Simulation summary

crystal	space group	case	functional	theoretical bandgap [eV]	experiment
InGa3N4	P3m1	-	HSE06@PBE	1.44	In0.25Ga0.75N (alloy, wurtzite, P63mc): band gap = 2.71 eV (film, spectroscopic ellipsometry)
ordered Hf$_{0.5}$Zr$_{0.5}$O$_{2}$	I4$_{1}$/a	(001) biaxial strain, ε$_{∥}$ = +3%, ε$_{⊥}$ = 0	TPSS	3.91	-